Calculated properties

At the PET-OMat-S (machine-learned potential) level, ordered In0.2Ga0.8As in R3m shows an energy of formation of -0.29 eV/atom.

According to r²SCAN, ordered Mg0.4Cd0.6Te in I-4m2 has a calculated band gap of 1.81 eV. When Mg0.4Cd0.6Te (alloy, F-43m) is measured, the band gap is 2.35 eV (film, 5 K).

At the GGA-PBEsol level, Fe2Ni2In in R-3m shows a net moment of 1.20 μB/atom.

According to GGA-PBEsol, sodium bisulfide in I4/m ((001) plane strained biaxially by +1.2%) has a static permittivity of 10.7.